First-principles data

Formula, Space group, System, Theory, Remark, Result, experiment
MgAlGaGeN4, Ima2, -, PET-OMAD-S (machine-learned potential), -, V/N 11.4 Å³ per atom, -
CaYS2, P63/mmc, "(11-20) surface, 9.7 Å film", LDA, -, computed VBM–CBM gap 0.00 eV, -
Fe2Si, P-3m1, "Sb on the Si site, 16.7% Sb doping", r2SCAN, -, D(E) averaged from about 0.4 eV below to about 0.4 eV above EF 0.630 states/eV per atom; spin polarization around the Fermi energy -39.06 %; total magnetic moment per cell 25.58 μB; largest on-site spin moment 2.839 μB, -
Sc2C, R-3m, "neutral Sc interstitial, 36-atom supercell, Sc-rich conditions", BEEF-vdW, doubtful: it includes the strain energy of another functional's geometry, formation energy 3.55 eV, -
PdAg2, I4/mmm, "(001) surface, 5.9 Å film", LDA, -, computed VBM–CBM gap 0.00 eV, -
NiGaSn, F-43m, -, OFR2, -, D(E) averaged from about 0.4 eV below to about 0.4 eV above EF 0.356 states/eV per atom, -
calcium titanate-type MgAl2O4, -, -, LDA, doubtful: it includes the strain energy of another functional's geometry, enthalpy of formation -3.34 eV per atom, "MgAl2O4 (spinel, Fd-3m): formation enthalpy = -552.8 kcal/mol (298 K)"
AgCu9, P4/m, "neutral Cu-site vacancy (next to 12 Cu), 30-atom supercell, Cu-rich conditions", r2SCAN, -, formation energy 1.25 eV, -
Y3BiO7, P-1, -, HISS, -, computed max. energy gap near EF 3.984 eV; computed E_gap (HOMO-LUMO) 3.984 eV, -
ZrS3, P21/m, -, HSE06+D3(BJ), -, computed max. energy gap near EF 1.985 eV; computed E_gap (HOMO-LUMO) 1.985 eV, "band gap = 2.0 eV (roughly, at an unstated temperature)"
hexagonal graphite (C), -, "Cl substitutional (site 2 of 2), 6.25% Cl doping", r2SCAN+rVV10, doubtful: the cell's symmetry or starting geometry may have kept it from a lower structure, cell parameter a 2.531 Å; c-axis length 6.666 Å; average nearest-neighbor distance at the 3-coordinate dopant site 1.670 Å; relative variation of the volume per atom 6.108 %, -
TbAgCu4, F-43m, "Pt on the Ag site, 1/4 substitution", PBEsol, doubtful, D(E) averaged from about 0.4 eV below to about 0.4 eV above EF 1.499 states/eV per atom, -
Zr2GaC(11-20) surface, R3m, film thickness 8.2 Å, PBEsol, -, D(E) averaged from about 0.2 eV below to about 0.2 eV above EF 0.590 states/eV per atom, -
HfZr2Fe7Co2, C2, -, PBEsol, -, enthalpy of formation -0.25 eV per atom, -
delafossite ScCuO2, R-3m, "In on the Sc site, 14.3% In doping", HSE06, -, computed max. energy gap near EF 3.596 eV; computed E_gap (HOMO-LUMO) 3.596 eV, "undoped ScCuO2 (3-layer polytype, R-3m): optical gap = 3.88 eV (powder, UV-vis absorption spectra)"
MgGeAs2, I-42d, "In substituting for Ge, 1 in 8", HSE06, -, computed max. energy gap near EF 1.436 eV; computed E_gap (HOMO-LUMO) 0.000 eV, -